{"compound": "double perovskite NbYBa2O6", "method": "PBEsol", "Poisson's ratio (Hill average)": 0.267, "longitudinal speed of sound in a polycrystal [km/s]": 6.463, "transverse speed of sound in a polycrystal [km/s]": 3.646, "elastic Debye temperature [K]": 491.3}
{"compound": "alpha-GeTe", "system": "+1.5% strain along the [11-20] axis, no transverse cell relaxation", "method": "PBEsol", "lowest optical phonon at the zone centre (negative if imaginary) [cm⁻¹]": 63.22}
{"compound": "monoclinic Ni3PdGe2Si2", "space_group": "Pm", "method": "PBE", "shortest distance from Ge to its first shell of neighbours [Å]": 2.325, "longest distance from Ge to its first shell of neighbours [Å]": 2.773}
{"compound": "monoclinic W2AlCuO8", "space_group": "C2/c", "method": "B3LYP", "calculated band gap [eV]": 2.14}
{"compound": "tetragonal ZnCuMg2O4", "space_group": "P4mm", "method": "MACE-MPA-0 (machine-learned potential)", "remark": "without LO-TO splitting", "highest zone-center phonon frequency [cm-1]": 506}
{"compound": "SnPbHf2O6", "space_group": "Amm2", "method": "LDA", "calculated band gap [eV]": 2.22}
{"compound": "hexagonal MoFe2", "space_group": "P6_3/mmc", "method": "PBE", "remark": "doubtful", "density of states within about 0.4 eV of the Fermi level [states/eV per atom]": 1.200, "spin polarisation near the Fermi level [%]": 10.34, "largest spin moment on one atom [μB]": 1.200}
{"compound": "rhombohedral ZnSn3O4", "space_group": "R3m", "method": "rev-vdW-DF2", "mean electron effective mass [m_e]": 0.64}
{"compound": "rock-salt HfN", "measured": "shear modulus = 174 GPa (rock salt), Young's modulus = 420 GPa (ceramic, 298 K, 5% porosity), C11 = 679 GPa (295 K, neutron scattering), C12 = 119 GPa (295 K, neutron scattering)", "method": "revPBE", "density of states within about 0.2 eV of the Fermi level [states/eV per atom]": 0.316, "mean Fermi velocity [10⁵ m/s]": 10.52, "shear modulus (Hill average) [GPa]": 153.4, "Young's modulus (Hill average) [GPa]": 384.8, "elastic constant C11 [GPa]": 563.2, "elastic constant C12 [GPa]": 109.9}
{"compound": "monoclinic W4S5Se3", "space_group": "Pm", "system": "Pm-ordered, unlike-pair fraction 40%", "method": "PBE+D3(BJ)", "density [g/cm³]": 8.564, "mean distance to the nearest neighbour [Å]": 2.439, "lattice constant a [Å]": 5.540, "lattice constant b [Å]": 3.200, "lattice constant c [Å]": 12.39, "β of the conventional cell [°]": 90.02}
{"compound": "tetragonal SnGeC6", "space_group": "P-42m", "method": "PBEsol", "transverse speed of sound in a polycrystal [km/s]": 5.540, "elastic Debye temperature [K]": 858.4}
{"compound": "monoclinic Al4LuCaGe4", "space_group": "P2/m", "method": "SevenNet-0 (machine-learned potential)", "formation energy [eV/atom]": -0.39}
{"compound": "orthorhombic Pb4SSe3", "space_group": "Pmm2", "method": "r2SCAN+rVV10", "remark": "doubtful", "hole mass (harmonic mean over directions) [m_e]": 0.133}
{"compound": "α-Si3N4", "system": "ε_biax = -1.5% in the (10-10) plane", "measured": "unstrained Si3N4 (P31c): optical gap = 5.6 eV (powder, diffuse reflectance edge)", "method": "HSE06@PBE", "calculated band gap [eV]": 5.97}
{"compound": "cubic Pb3Y", "space_group": "Pm-3m", "method": "LDA", "density of states within about 0.2 eV of the Fermi level [states/eV per atom]": 0.526, "shear modulus (Hill average) [GPa]": 14.11, "Young's modulus (Hill average) [GPa]": 39.35, "elastic constant C11 [GPa]": 69.79, "elastic constant C12 [GPa]": 58.00, "elastic constant C44 [GPa]": 24.97}
{"compound": "monoclinic Zr3HfSi2Ge2", "space_group": "Pm", "method": "PET-MAD-S 1.6 (machine-learned potential)", "formation energy [eV/atom]": -0.88}